First-principles data

Al2CoTi (No. 123) by PBEsol -> V/N 14 Å³/atom
SnAgSc (No. 187) by AM05 -> V/N 20 Å³/atom; vs experiment: SnAgSc (P-62m): volume = 20.94 Å³/atom (293 K, diffraction)
Ga5P2As2Sb (No. 44) by PBEsol -> V/N 23 Å³/atom
Rh2In2Sn (P-3m1), -1.5% biaxial strain in the (0001) plane by BLYP -> V/N 21 Å³/atom
MgTi2 (No. 139) by MS0 -> V/N 19 Å³/atom
3R-WS2 (No. 160) by rVV10 -> V/N 19 Å³/atom; vs experiment: volume = 17.74 Å³/atom (diffraction)
Al2ZnPtLa (No. 107) by SevenNet-l3i5 (machine-learned potential) -> V/N 20 Å³/atom
Al2Ga4SbAs5 (No. 5) by PBEsol -> V/N 19 Å³/atom
ZnIrSr2 (No. 160) by PBEsol -> V/N 31 Å³/atom
GeTa3C3Sn (No. 38) by PBEsol -> V/N 17 Å³/atom
rock-salt VC (Fm-3m) by PET-OMat-S (machine-learned potential) -> V/N 9 Å³/atom; vs experiment: volume = 9.14 Å³/atom (diffraction)
BiRb2SbO4 (No. 5) by r2SCAN+SOC -> V/N 21 Å³/atom